Calculated properties

Q: What does GW (G0W0 from PBE) give for cubic potassium niobate ([111] axis strained by +2.4%, remaining dimensions unchanged)?
A: The theoretical smallest direct gap is 2.952 eV.

Q: What does MACE-MPA-0 (machine-learned potential) give for HfTiS4 (P21/m)?
A: The GH is 31.46 GPa, the E_VRH is 82.48 GPa, the Poisson's ratio (Voigt–Reuss–Hill average) is 0.311, the longitudinal sound speed in the polycrystalline material is 4.725 km/s, the vt (polycrystal) is 2.477 km/s and the Debye temperature from elastic wave velocities is 308.4 K.

Task: estimate the MS2 result for TiMoN2 (P-6) (-1% [11-20] uniaxial strain) (remark: doubtful).
Answer: electronic density of states near the Fermi level (within about 0.4 eV) 0.202 states/eV per atom

Q: What does DFT (PBEsol) give for Ru4Ir3 (P3m1) (+0.75% [11-20] uniaxial strain)?
A: The V/N is 13.7 Å^3/atom.

Task: estimate the GFN1-xTB (tight binding) result for NbSi7C8 (Cm).
Answer: electronic density of states near the Fermi level (within about 0.4 eV) 0.263 states/eV per atom

Task: estimate the MACE-MPA-0+D3(BJ) (machine-learned potential) result for Zr3TiO8 (Amm2).
Answer: V/N 11.2 Å^3/atom

Task: estimate the DFT (PBE) result for Zr4Co2In5 (P2/m).
Answer: total magnetic moment per atom 0.00 μB/atom

Q: What does PBE+D3(BJ) give for LiHP2O6 (R32)?
A: The theoretical band gap is 3.11 eV.

Q: What does DFT (PBE) give for BaHfO2S (P4mm)?
A: The conduction-band effective mass is 0.57 m0.

Q: What does SevenNet-l3i5+D3(BJ) (machine-learned potential) give for fergusonite yttrium tantalate (C2/c)?
A: The ΔE relative to P-4m2 is -223.7 meV atom⁻¹.

Q: What does DFT (PBEsol) give for post-perovskite calcium iridate ((001) plane strained biaxially by -0.8%)?
A: The total magnetic moment per atom is 0.10 μB/atom.
Experiment gives unstrained CaIrO3 (Cmcm) a saturation moment per atom of 0.008 μB (polycrystal, 5 K, SQUID magnetometry).

Task: estimate the DFT (r2SCAN) result for a sheet of PbHgSe2 (in-plane strain: -0.75%, biaxial) (remark: doubtful).
Answer: CBM depth below vacuum 5.32 eV

Task: estimate the DFT (PBE) result for Lu3CuS3Te2 (P-62m) ((10-10) plane strained biaxially by +1.5%) (remark: doubtful).
Answer: hole conductivity effective mass (directional harmonic mean) 1.379 m0

Q: What does PBE+U give for Sr6V5O15 (P1)?
A: The ΔHf is -2.89 eV atom⁻¹.

Task: estimate the DFT (PBE) result for GaAlN2 (P3m1).
Answer: V/N 11.2 Å^3/atom

Task: estimate the DFT (PBEsol) result for Co2AgCu (P2/m) ((001) in-plane biaxial strain of +2.25%, no out-of-plane cell relaxation).
Answer: electronic density of states near the Fermi level (within about 0.2 eV) 1.093 states/eV per atom, ⟨vF⟩ 2.848 10⁵ m/s, spin polarization near EF -71.61 %, highest spin magnetic moment among all atomic sites 1.722 μB, strain energy per atom 15.78 meV atom⁻¹ and average in-plane stress (tensile positive) 8.733 GPa